Computed values

Sc2AlN3 (space group Cmc21, #36) was studied in PET-OMat-S (machine-learned potential), where its cell volume per atom equals 12.5 Å³ per atom.
Within PET-OMAD-S (machine-learned potential), Y2Sc3In3N8 (space group Cmm2, #35) is found to have a cell volume per atom of 12.5 Å³ per atom.
Within MACE-MPA-0 (machine-learned potential), InAlS3 (space group R3c) is found to have a cell volume per atom of 19.8 Å³ per atom.
In experiments on CaMg2 (P63/mmc), the volume is 28.74 Å³/atom (293 K, diffraction). Within GGA-PBEsol, CaMg2 (space group P63/mmc) is found to have a cell volume per atom of 27.6 Å³ per atom.
Within GGA-PBEsol, Li4Ga4Al2SnGe (space group Cm, #8) is found to have a cell volume per atom of 18.4 Å³ per atom.
Within r²SCAN, NaCdSb (space group Pnma) is found to have a cell volume per atom of 26.9 Å³ per atom.
When Ca2PbO4 (Pbam) is measured, the volume is 13.73 Å³/atom (diffraction). Ca2PbO4 (space group Pbam) was studied in GGA-PBE, where its cell volume per atom equals 14.3 Å³ per atom.
Within GGA-PBEsol, Cd4Se3S (space group P-43m, #215) is found to have a cell volume per atom of 27.1 Å³ per atom.
Within GGA-PBEsol, CoPdPt2Ge2Si2 (space group I4mm, #107) is found to have a cell volume per atom of 14.1 Å³ per atom.
Ag2InSn (space group P21/m, #11) was studied in PET-OMat-S (machine-learned potential) (remark: doubtful: it relaxed to a cell whose proportions differ from the given one's by over 8%), where its cell volume per atom equals 22.1 Å³ per atom.
Rh3Co2Ni (space group R32, #155) was studied in GGA-PBEsol, where its cell volume per atom equals 12.3 Å³ per atom.
Within GGA-PBE, RhCo2Ni (space group Pmm2, #25) is found to have a cell volume per atom of 11.9 Å³ per atom.
Experiment gives FeS2 (Pa-3) a volume of 13.25 Å³/atom (diffraction). pyrite FeS2 was studied in GGA-PBEsol, where its cell volume per atom equals 12.6 Å³ per atom.
Experiment gives HfPdSi (Pnma) a volume of 16.05 Å³/atom (diffraction). HfPdSi (space group Pnma, #62) was studied in GGA-PBE, where its cell volume per atom equals 16.4 Å³ per atom.
Within r2SCAN+D3(BJ), AlGaN2 (space group P-4m2) is found to have a cell volume per atom of 10.8 Å³ per atom.
IrCo3Ni2 (space group P-3m1, #164) was studied in GGA-PBEsol, where its cell volume per atom equals 11.3 Å³ per atom.
CsCl-type LiMg was studied in r2SCAN+D3(BJ), where its cell volume per atom equals 19.6 Å³ per atom.
In experiments on NaSbO3 (R-3), the volume is 12.92 Å³/atom (diffraction). Within CHGNet 0.3.0 (machine-learned potential), ilmenite NaSbO3 is found to have a cell volume per atom of 13.6 Å³ per atom.
Within GGA-PBE, AuPb4 (space group Ccce, #68) is found to have a cell volume per atom of 30.5 Å³ per atom.
Hf4SnGeSi2O16 (space group P-4m2, #115) was studied in MACE-MPA-0 (machine-learned potential), where its cell volume per atom equals 11.9 Å³ per atom.
TiTa2N3 (space group I4/mmm, #139) was studied in GGA-PBEsol, where its cell volume per atom equals 10.2 Å³ per atom.
In4AlSb5 (space group I-4, #82) was studied in PET-OMat-S (machine-learned potential), where its cell volume per atom equals 35.2 Å³ per atom.
When SiO2 (P3221) is measured, the volume is 12.57 Å³/atom (diffraction). α-quartz SiO2 (space group P3221, #154) was studied in rigid-ion Morse (force field), where its cell volume per atom equals 12.7 Å³ per atom.
Within GFN1-xTB (tight binding), Sn3Si (space group P-4m2, #115) is found to have a cell volume per atom of 30.6 Å³ per atom.